Pb4SnS4Se (R3m)
functional: GGA-PBE
unit-cell parameter a: 4.255 Å
c lattice constant: 52.13 Å
density: 7.038 g/cc
mean nearest-neighbour distance: 2.992 Å
shortest bond length from Se to its first coordination sphere: 3.077 Å
maximum distance from Se to its first-shell neighbors: 3.087 Å

2H-WSe2, [11-20] axis strained uniaxially by +1%
functional: PBE+D3(BJ)
c lattice constant: 12.77 Å
density: 9.459 g/cc
mean nearest-neighbour distance: 2.534 Å
shortest bond length from Se to its first coordination sphere: 2.534 Å
maximum distance from Se to its first-shell neighbors: 2.541 Å
mean strain normal to the load axis: -0.169 %
observed: unstrained WSe2 (2H, P63/mmc): a = 3.282, c = 12.937 Å; unstrained WSe2 (hexagonal, P63/mmc): density 9 g/cm³

MgTe (Fm-3m), +1% biaxial strain in the (001) plane
functional: HSE06@PBE
theoretical min. direct gap: 3.002 eV
observed: unstrained MgTe (F-43m): band gap 3.6 eV

InAl2N3 (Cm), (010) in-plane biaxial strain of +2.4%, no out-of-plane cell relaxation
functional: GGA-PBE
mean nearest-neighbour distance: 1.973 Å
shortest bond length from N to its first coordination sphere: 1.890 Å
maximum distance from N to its first-shell neighbors: 2.224 Å

RhCo (Pm-3m)
functional: PET-OMat-S (machine-learned potential)
remark: not the ground state
volume per atom: 13.0 Å³ per atom

ZnSnO2 (P4/nmm)
functional: r2SCAN+rVV10
theoretical band gap Eg: 0.17 eV

W3MoSSe7 (P3m1)
functional: rev-vdW-DF2
conduction-band effective mass: 0.53 m₀

marcasite-type OsP2
functional: r2SCAN meta-GGA
volume per atom: 14.8 Å³ per atom
observed: volume 14.64 Å³/atom (diffraction)

HfZrO4 (I41/a)
functional: vdW-DF-cx
remark: doubtful: it includes the strain energy of another functional's geometry
ΔE relative to R-3m: -20.98 meV/atom

Cs2CdS2O6 (R-3m)
functional: BLYP
theoretical band gap Eg: 2.94 eV

BaO (Pbcm), on the lattice of PbO
functional: HSE06@PBE
theoretical band gap Eg: 3.14 eV
observed: unstrained BaO (Fm-3m): band gap 3.9 eV

ScNbO4 (P-4m2)
functional: GGA-PBEsol
remark: doubtful
conduction-band effective mass: 0.60 m₀

AgCuS (Cmcm), -3.6% (010) biaxial strain
functional: GGA-PBE
volume per atom: 18.4 Å³ per atom
observed: unstrained AgCuS (Cmcm): volume 18.00 Å³/atom (diffraction)

NaMgP (P63mc), +2.25% biaxial strain in the (0001) plane, other dimensions held
functional: HSE06@PBE
theoretical band gap Eg: 1.66 eV

Ni2InSb (Immm), at 2 GPa
functional: PET-OMat-S (machine-learned potential)
remark: without LO-TO splitting
highest-frequency Γ mode without LO–TO splitting: 150 cm⁻¹

HfSe2 (P21/c), +2% (100) biaxial strain
functional: PET-OMAD-S (machine-learned potential)
E(ε) − E(0): 7.215 meV/atom
mean in-plane normal stress in the tension-positive convention: 2.532 GPa